Calculated properties

Task: estimate the MACE-MPA-0 (machine-learned potential) result for MgGeO3 (magnesium metagermanate) in C2/m.
Answer: volume 11 Å³ per atom
When MgGeO3 (C2/c) is measured, the volume is 10.88 Å³/atom (293 K, diffraction).

Task: estimate the PBEsol result for SiC (carborundum) in P6_3/mmc.
Answer: volume 8 Å³ per atom
Measurements on SiC (51-layer polytype, R3m) find a volume of 10.34 Å³/atom (diffraction).

Q: What does MACE-MPA-0 (machine-learned potential) give for GaInPSb in R3m?
A: The volume is 28 Å³ per atom.

Q: What does PBEsol give for LuReNiAl in F-43m?
A: The volume is 15 Å³ per atom.

Task: estimate the PET-OMat-S (machine-learned potential) result for TaSi3C4 in P3m1.
Answer: volume 11 Å³ per atom

Task: estimate the MACE-MPA-0 (machine-learned potential) result for CsSbO3 in Pm-3m.
Answer: volume 15 Å³ per atom

Q: What does MACE-MPA-0 (machine-learned potential) give for ScInO3 in R32?
A: The volume is 13 Å³ per atom.

Task: estimate the PBE result for PdNiGeSi in P2_1/m.
Answer: volume 14 Å³ per atom

Q: What does r2SCAN give for Sn3SiGe8 in P31m?
A: The volume is 26 Å³ per atom.

Q: What does PET-OMAD-S (machine-learned potential) give for wurtzite indium mononitride in P6_3mc?
A: The volume is 16 Å³ per atom.
When it is measured, the volume is 15.39 Å³/atom (diffraction).

Task: estimate the PET-OMAD-S+D3(BJ) (machine-learned potential) result for Al2NP in P3m1.
Answer: volume 15 Å³ per atom

Q: What does PBE give for cubic zirconium(III) nitride?
A: The volume is 12 Å³ per atom.
Experiment gives ZrN (Fm-3m) a volume of 11.99 Å³/atom (diffraction).

Task: estimate the MACE-MPA-0+D3(BJ) (machine-learned potential) result for Hf2Se3S in P-3m1.
Answer: volume 23 Å³ per atom

Q: What does PBEsol give for Pb2ZrTiO6 (lead zirconate titanate 50/50) in P4mm?
A: The volume is 14 Å³ per atom.

Q: What does r2SCAN give for Nb4CoSi in P4/mcc?
A: The volume is 16 Å³ per atom.

Task: estimate the r2SCAN result for Hf2Zr4Ni3Pt3Ge6 in P-4m2.
Answer: volume 18 Å³ per atom